Computed values

LDA run on Si2GeN4 [P1] finished: volume = 11 Å³ per atom
PBE run on AlB2N3 [Cm] finished: volume = 9 Å³ per atom
MACE-MPA-0+D3(BJ) (machine-learned potential) run on reidite (ZrSiO4) [I41/a] finished: volume = 10 Å³ per atom; vs experiment: volume = 9.81 Å³/atom (diffraction)
PET-OMat-S (machine-learned potential) run on monteponite (cadmium oxide) finished: volume = 14 Å³ per atom; vs experiment: volume = 12.94 Å³/atom (diffraction)
r2SCAN run on Sn3ZnO4 [P-1] finished: volume = 18 Å³ per atom
PET-OMat-S (machine-learned potential) run on ordered CoAl0.25Ga0.75 [Im-3m] finished: volume = 12 Å³ per atom
PBE run on AlGa3P2As2 [Fmm2] finished: volume = 22 Å³ per atom
PET-OMAD-S (machine-learned potential) run on Sr2ZnWO6 [P21/c] finished: volume = 12 Å³ per atom; vs experiment: volume = 12.52 Å³/atom (diffraction)
PBEsol run on Hf3Ge2SiN8 [C2/m] finished: volume = 11 Å³ per atom
PBE run on MnFe3 [Cmmm] finished: volume = 11 Å³ per atom
r2SCAN run on TaNbO5 [Pmc21] finished: volume = 17 Å³ per atom
SevenNet-l3i5 (machine-learned potential) run on chromium phosphide [P63/mmc] (remark: doubtful: it relaxed to a cell whose proportions differ from the given one's by over 8%) finished: volume = 12 Å³ per atom; vs experiment: CrP (Pnma): volume = 12.47 Å³/atom (diffraction)
GFN1-xTB (tight binding) run on ordered Si0.5Ge0.3Sn0.2 [Imm2] finished: volume = 24 Å³ per atom
PET-OMat-S (machine-learned potential) run on PtCu2 [I4/mmm] finished: volume = 13 Å³ per atom
PBE run on Sn2GeSiO8 [I-4] finished: volume = 11 Å³ per atom
r2SCAN run on Sn3GeSi8 [C2] finished: volume = 24 Å³ per atom